Simulation summary

1. Ca4ZnFe3Si8O24 [P2, No. 3]: r2SCAN bulk modulus K 117 GPa
2. double perovskite strontium aluminum niobate: r2SCAN+rVV10 highest AO figure of merit for longitudinal acoustic waves 0.14 10⁻¹⁵ s³/kg, highest value of the Brillouin figure n⁷p²/(ρv) 14.0 10⁻⁹ m² s/kg, pressure dependence of the mean index of refraction d⟨n⟩/dP 0.15 10⁻³ per GPa, highest photoelastic stress coefficient 2.10 per TPa
3. HgPd2Te3 [P-3m1, No. 164]: PBEsol bulk modulus K 57 GPa
4. Zn3Se2S [Cc, No. 9], temperature: 300, grain: 20, mass of: S, mass: 79.0: Boltzmann equation in r2SCAN, with S's mass set to 79 average lattice thermal conductivity at 300 K (BTE, r2SCAN) with the atomic mass of one element changed 16.89 W m-1 K-1, r2SCAN Boltzmann-transport lattice thermal conductivity κ_l along the best-conducting direction at 300 K after mass substitution on one element 17.79 W m-1 K-1, smallest principal component of the lattice thermal conductivity tensor at 300 K from the Boltzmann transport equation with r²SCAN and a modified mass for one element 16.33 W m-1 K-1, κ_lat anisotropy ratio (max/min) at 300 K from the r2SCAN phonon BTE with mass substitution on a single element 1.09, direction-averaged κ_L at 300 K without isotope scattering (r2SCAN phonon BTE, modified atomic mass for one element) 17.68 W m-1 K-1, mean relative phonon linewidth at 300 K (BTE, r2SCAN, one element's mass changed) 0.90 %
5. LaIrGeSi2 [I4mm]: r2SCAN magnetic moment per atom 0.0 μB per atom
6. MnNiAs [Pnma, No. 62]: r2SCAN principal plasma energy ratio ħω_p,mid/ħω_p,max 0.78, solar absorptance of a flat surface 46 %, luminous transmittance in daylight (10 nm film) 26.6 %, localized surface plasmon resonance quality factor −ε_1/ε_2 at 555 nm 0.00, reflectance (555 nm) 49 %, polarised reflectance contrast ΔR at 555 nm 6 points
7. B2 ZrRu [Pm-3m], (110) surface: r2SCAN surface energy 2.3 J m⁻²
8. RuB4 [Pmmn]: r2SCAN V/N 8 Å³ per atom
9. Ca2CoIn8(100) [P4/mmm, No. 123]: r2SCAN surface energy 0.7 J m⁻²
10. Cs2PtC2 [P-3m1, No. 164]: HSE06 computed smallest direct band-gap energy E_g,dir 2.03 eV, density 5.45 g/cc, decomposition energy ΔE_d (compound minus competing phases) -6 meV per atom
11. Zr4AsTe5 [C2/m, No. 12], spin-orbit: if heavy: the Boltzmann equation for a metal (r2SCAN, scaled by Ziman's formula, with PBEsol's spin-orbit correction) phonon-limited resistivity at 77 K from the Ziman formula (r2SCAN, including any spin-orbit correction) 34.60 μΩ-cm
12. Sr3Al2O6 [C2/c]: HSE06 (remark: without LO-TO splitting) maximum zone-center phonon frequency (no LO-TO splitting) 833 cm⁻¹
13. Sn3GeTe4 [R3m, No. 160]: r2SCAN+rVV10 bulk modulus K 37 GPa
14. Sc2SiTe [R-3m, No. 166]: Boltzmann equation in r2SCAN fraction of the phonon thermal conductivity carried by interband tunneling at 300 K (r2SCAN BTE) 0.78 %, mean relative phonon linewidth at 300 K (r2SCAN) 0.8 %
15. GdCuO2 [R-3m, No. 166], temperature: 300, mass of: Gd, mass: 55.8: Boltzmann equation in r2SCAN+U, with Gd's mass set to 55.8 (remark: without scattering by spins) r2SCAN+U Boltzmann-transport lattice thermal conductivity κ_lat at 300 K, averaged over x, y and z, with the mass of one element artificially changed 19.31 W m-1 K-1, lattice thermal conductivity along the most conductive direction at 300 K from the Boltzmann transport equation (r2SCAN+U, atomic mass of one element changed) 22.87 W m-1 K-1, smallest principal value of the lattice thermal conductivity tensor at 300 K from the Boltzmann transport equation with r²SCAN+U and a modified mass for one element 17.53 W m-1 K-1, lattice thermal conductivity anisotropy ratio κ_max/κ_min at 300 K (BTE, r2SCAN+U, one element's mass changed) 1.30, mean lattice thermal conductivity κ_l at 300 K with all elements monoisotopic and one assigned a different mass (Boltzmann transport, r2SCAN with a Hubbard U) 19.83 W m-1 K-1, r²SCAN+U phonon BTE thermal conductivity in the a direction at 300 K with a modified mass for one atomic species 17.53 W m-1 K-1
16. kesterite CZGeS [I-4, No. 82], gap: own, wavelength: 589, thickness: 500: r2SCAN with independent particles and r2SCANh's gap, at long wavelengths static refractive index in the independent-particle approximation 2.689, independent-particle birefringence Δn in the long-wavelength limit 0.015; vs measured: refractive index = 2.65 (at 886 nm, variable-angle spectroscopic ellipsometry)
17. β-Sr2GeN2: r2SCAN+rVV10 bulk modulus K 70 GPa
18. Ba2W3O10 [C2/m]: r2SCAN+rVV10 modulus of rigidity (G) 71 GPa, Young modulus 182 GPa
19. stannous sulfide (SnS) [Pnma, No. 62]: HSE06+D3 magnetic moment per atom 0.0 μB per atom
20. CuSe3Br [Pmna, No. 53]: derived from AMSET without the carriers' screening of phonons (r2SCAN's bands fitted to HSE06's, with spin-orbit coupling), and from the phonons' Boltzmann equation (r2SCAN+rVV10) peak p-type ZT at 900 K with the lattice thermal conductivity scaled from 300 K 0.83
21. zinc-blende CdTe [F-43m], carriers: both: PBEsol, with HSE06's band energies mobility of holes along the most favourable axis, computed using full matrix elements 97 cm2/V·s, hole weighted mobility μ_w (mobility × DOS mass^(3/2)) 72 cm2/V·s, hole momentum relaxation time 31 fs, thermopower magnitude at a hole density of 10¹⁸ cm⁻³ from the same model 450 uV/K, acoustic-phonon contribution to the hole resistivity, to the nearest 5% 10 %, density of states effective mass m*_d of holes from HSE06 bands 0.82 m_e
22. Gd3Ni7B2 [P63/mmc], (10-10) surface: r2SCAN workfunction 3.3 eV
23. AgMgGaTe3 [Cm, No. 8]: HSE06 computed smallest direct band-gap energy E_g,dir 1.05 eV
24. MgZn2Se3 [Cc, No. 9], bands: hse06, direction: fastest, kelvin: 300, field: 100, length: 50, height: 0.9: ensemble Monte Carlo (on r2SCAN's valleys corrected by HSE06, with an input set by hand) (remark: with an input chosen by hand) peak electron drift velocity 1.76 10⁷ cm/s, applied field needed to bring electrons to 90% of their highest drift velocity 33 kV/cm, electron peak-velocity field 43 kV/cm, percentage fall in electron velocity from its maximum on doubling the field 34 %, drift velocity of electrons in an electric field of 100 kV/cm 1.06 10⁷ cm/s, average electron energy at 100 kV/cm 0.834 eV
25. Ba4Zr3TiO12 [P4/mmm, No. 123]: r2SCAN with independent particles and HSE06's gap, at long wavelengths independent-particle birefringence Δn in the long-wavelength limit 0.007, static refractive index in the independent-particle approximation 2.09
26. Pr3SbTe2 [Immm, No. 71]: PBEsol (remark: 4f moments left out) magnetic moment per atom 0.0 μB per atom
27. GaAl3N4(31-3) [Cm, No. 8]: r2SCAN surface energy 2.4 J m⁻²
28. rhombohedral Sb2Te3 [R-3m], temperature: 300: HSE06+D3 lattice thermal conductivity along the most conductive direction at 300 K from the Boltzmann transport equation with HSE06 2.40 W m-1 K-1, isotopically pure mean κ_L at 300 K (HSE06, BTE) 2.06 W m-1 K-1, four-phonon scattering fraction for heat-carrying phonons at 300 K (BTE, HSE06) 7.9 %, κ-weighted median phonon MFP (HSE06, BTE, 300 K) 11.4 nm, lattice thermal conductivity along the a axis at 300 K from the Boltzmann transport equation with HSE06 2.40 W m-1 K-1, HSE06 phonon thermal conductivity in the b direction at 300 K from Boltzmann transport theory 2.40 W m-1 K-1; vs measured: thermal conductivity = 4 W/(m K) (in the basal plane, bulk, approximate)
29. CdInSbTe [Pca21, No. 29]: HSE06 computed smallest direct band-gap energy E_g,dir 0.99 eV
30. phosphoryl tribromide (POBr3) [Pnma, No. 62], (010) slab: r2SCAN+rVV10 surface energy 0.1 J m⁻²
31. MoGeSi [P4/nmm, No. 129]: r2SCAN width of the photon-energy interval showing hyperbolic behaviour 0.00 eV, C* 4, L* colour parameter 74.5, a* (redness/greenness) 0.00, b* value -4, minimum plasma energy over polarizations 2.33 eV
32. CaSb4Te7 [P-3m1, No. 164]: HSE06+D3 E_f -0.4 eV/atom